DFT results

Formula	Space group	System	Theory	Remark	Result	expt.
GdNaS2	R-3m	-	HSE	doubtful: it includes the strain energy of another functional's geometry	heat of formation -1.98 eV/atom	-
cubic HfNi$_{4}$Cd	F$\bar{4}$3m, cubic	-	PBEsol+DMFT	-	maximum dynamically screened moment of a d shell in the paramagnetic state 0.081 μ_B; largest instantaneous d-shell moment m$_{inst}$ 1.004 μ_B; mass enhancement factor 1.422	-
NbTiPt6	P4/mmm	-	r²SCAN	-	density of states N(E) averaged over approximately E$_{F}$ ± 0.2 eV 1.019 states/eV per atom	-
cubic ZrCoPtAl	F$\bar{4}$3m, cubic	lattice parameters set to TiCoPtAl values	WC	-	net magnetic moment μ 0.25 μ_B/atom	-
YTaN2O	P4mm	-	TASK	doubtful	reciprocal of the direction-averaged inverse hole effective mass 0.634 m₀	-
orthorhombic NaAuO$_{2}$	Cmcm, orthorhombic	uniaxially strained by +1% along [010]	GGA-PBEsol	-	effective mass of electrons 0.73 m₀	-
cubic Zn$_{2}$Y	Fd$\bar{3}$m, cubic	-	GGA-PBEsol	-	heat of formation -0.36 eV/atom	Zn2Y (Imma): formation enthalpy = -143.8 kJ/mol, or -0.4968 eV/atom (powder, 298 K, zinc vapour pressure by dew point)
PbMn2S6	P-31m	-	SevenNet-l3i5 (machine-learned potential)	not the ground state; doubtful: it relaxed to a cell whose proportions differ from the given one's by over 8%	B$_{0}$ 47 GPa	-
Au7Si	Fm-3m	-	GGA-PBEsol	-	ρ 17.10 g/cc; mean nearest-neighbour (NN) spacing 2.890 Å; cell parameter a 8.175 Å; Au-site bond length averaged over the 12 nearest neighbours 2.890 Å	-
monoclinic SnGa$_{4}$O$_{7}$	Pc, monoclinic	-	MACE-MPA-0+D3(BJ) (machine-learned potential)	-	heat of formation -1.85 eV/atom	-
rhombohedral Nb$_{6}$V$_{7}$	R$\bar{3}$m, rhombohedral	-	r²SCAN	-	cell parameter a 5.048 Å; lattice parameter c 27.79 Å; ρ 7.425 g/cc; mean nearest-neighbour (NN) spacing 2.632 Å	-
pyrite-type GeN$_{2}$	-	-	N12-SX	-	calculated smallest valence-to-conduction band gap at the same k-point 4.524 eV; median optical transition energy 10.04 eV	-
tetragonal La$_{3}$Ni$_{2}$N$_{6}$	I4/mmm, tetragonal	at p = 6 GPa	GGA-PBEsol	doubtful: the average over energy may be far from the value at the Fermi level itself, and can even change the other way	density of states N(E) averaged over approximately E$_{F}$ ± 0.4 eV 0.648 states/eV per atom	-
thortveitite-type Sc2Ge2O7	C2/m	at 9 GPa	HSE	-	calculated smallest valence-to-conduction band gap at the same k-point 6.682 eV; median optical transition energy 11.62 eV	-
Ta2W3Mo2	R-3m	-	r²SCAN	-	cell parameter a 4.507 Å; lattice parameter c 19.46 Å; ρ 16.09 g/cc; mean nearest-neighbour (NN) spacing 2.744 Å; minimum first-shell distance around Ta 2.748 Å; maximum first-shell Ta–neighbour separation r$_{max}$ 3.195 Å	-
tetragonal Mg$_{2}$AuInS$_{4}$	I$\bar{4}$2m, tetragonal	(001) plane strained biaxially by +2%	HSE	-	average volume per atom 23.6 Å^3/atom	-